ordered Hg0.5Zn0.5Te (space group R3m) (ε_biax = +2.4% in the (11-20) plane) was studied in Stillinger-Weber (force field) (remark: without LO-TO splitting), where its highest Γ-point phonon frequency equals 259 cm⁻¹. Within r2SCAN, Mo2GaC MAX phase (ε_biax = +1.2% in the (0001) plane) is found to have an a-axis length of 3.097 Å, a unit-cell edge length c of 12.90 Å, a crystal density of 8.478 g/cm3, a mean nearest-neighbour (NN) spacing of 2.277 Å, a shortest Mo nearest-neighbour distance of 2.121 Å and a maximum distance from Mo to its first-shell neighbors of 2.121 Å. Measurements on unstrained Mo2GaC (P63/mmc) find a = 3.01, c = 13.18 Å (powder) and a density of 8.79 g/cm³ (theoretical density from lattice parameters). tausonite (SrTiO3) (ε_biax = -1% in the (001) plane) was studied in SevenNet-l3i5+D3(BJ) (machine-learned potential), where its volume equals 11.9 Å3/atom. As measured, unstrained SrTiO3 (Pm-3m) has a volume of 11.85 Å³/atom (diffraction). Mo2 Nb1 Ti1 (space group Fm-3m) was studied in PET-MAD-S 1.6 (machine-learned potential) (remark: without LO-TO splitting), where its highest Γ-point phonon frequency equals 247 cm⁻¹. Within PBE, Mg1 O3 Si1 (space group R32) (remark: without LO-TO splitting) is found to have a highest Γ-point phonon frequency of 801 cm⁻¹. As measured, Mg1 O3 Si1 (R-3) has a highest zone-centre phonon of 802 cm⁻¹ (powder, 293 K, Raman spectroscopy). Within PBE, Ba2ZrTiO6 (space group P4/mmm) (+0.75% biaxial strain in the (001) plane) is found to have an average electron effective mass of 0.66 m₀. Within PBEsol, alpha-quartz SiO2 (+2% uniaxial deformation along [11-20]) is found to have an a-axis length of 4.977 Å, a unit-cell edge length c of 5.443 Å, a crystal density of 2.537 g/cm3, a mean nearest-neighbour (NN) spacing of 1.621 Å, a shortest Si nearest-neighbour distance of 1.620 Å and a maximum distance from Si to its first-shell neighbors of 1.625 Å. When unstrained SiO2 (α-quartz (low quartz), P3121) is measured, the density is 2.65 g/cm³. When unstrained SiO2 (α-quartz, P3121) is measured, a = 4.91, c = 5.41 Å. GeSi2 (space group C2/m) (+3.6% uniaxial strain along [100]) was studied in Tersoff (force field), where its volume equals 21.3 Å3/atom. VCuI2F (space group P2/m) was studied in PET-OMat-S (machine-learned potential), where its highest Γ-point phonon frequency of the simulation cell equals 344.0 cm⁻¹. Ba3 Mn2 O9 Ru1 (space group R3m) was studied in rSCAN (remark: doubtful: it includes the strain energy of another functional's geometry), where its E_f equals -2.40 eV/atom. A nanosheet of C1 Nb2 S2 (εxx = +3%, other strain components zero, x ∥ shortest lattice vector) was studied in LDA, where its electronic density of states near the Fermi level (within about 0.2 eV) equals 0.297 states/eV per atom, its E_strain equals 10.58 meV atom⁻¹ and its uniaxial stress (tension positive) equals 6.419 N/m. Within PET-OMAD-S (machine-learned potential), B11 ZrAg (ε_biax = -1.5% in the (100) plane) is found to have a lowest optical-branch frequency at the BZ center (negative for an imaginary mode) of 126.0 cm⁻¹. Within PET-OMat-S (machine-learned potential), B1 In1 Sc3 (space group Pm-3m) (using the Sc3InN cell parameters) is found to have an aggregate compressional wave velocity VP of 6.469 km/s, a polycrystalline transverse sound velocity of 3.571 km/s and a Debye temperature derived from elastic moduli of 453.0 K. HfTiO4 (space group P-4m2) (at 12 GPa) was studied in r2SCAN (remark: doubtful), where its hole effective mass mh* harmonically averaged over directions equals 1.143 m₀. Within r2SCAN, TaWC2 (space group P3m1) (-1.2% uniaxial strain along [1-100]) (remark: doubtful) is found to have an E_strain of 0.865 meV atom⁻¹. Within r2SCAN, C5 Cr1 Ta3 V1 (space group R3m) is found to have an electronic density of states near the Fermi level (within about 0.2 eV) of 0.324 states/eV per atom, a DOS spin polarization near EF of 1.47 % and a largest single-site spin moment (m_max) of 2.336 μ_B. orthorhombic Cu2GeSe3 (ε_biax = -0.5% in the (001) plane) was studied in r2SCAN, where its maximum distance from Ge to its first-shell neighbors equals 2.502 Å and its lattice strain perpendicular to the (001) planes equals 0.609 %. Within PBEsol, Co2 Ru1 Si6 (space group P-3m1) is found to have a volume of 13.2 Å3/atom. Within rev-vdW-DF2, S1 Se2 Zn3 (space group P4/nmm) is found to have a crystal density of 4.989 g/cm3, a mean nearest-neighbour (NN) spacing of 2.473 Å, an a-axis length of 4.074 Å, a unit-cell edge length c of 15.49 Å and an average nearest-neighbor distance at the 8-coordinate Zn site of 2.686 Å. GaAl2N3 (space group P3m1) was studied in MACE-MPA-0 (machine-learned potential), where its volume equals 11.0 Å3/atom. Within MACE-MPA-0 (machine-learned potential), Ge2 Si1 (space group I-4m2) (ε_biax = +1% in the (001) plane) is found to have an E_strain of 1.631 meV atom⁻¹ and a mean in-plane stress (negative in compression) of 1.167 GPa. Ba2 Nb1 O6 Zr1 (space group Fm-3m) was studied in PBE (remark: without LO-TO splitting), where its highest Γ-point phonon frequency equals 719 cm⁻¹. Ca1 O2 Zn1 (space group R3m) was studied in r2SCAN, where its hole effective mass mh* harmonically averaged over directions equals 1.469 m₀. Within RPBE, Li9Si4 (space group P63/mmc) (on the lattice of Li9Ge4) is found to have a calculated band gap Eg of 0.00 eV.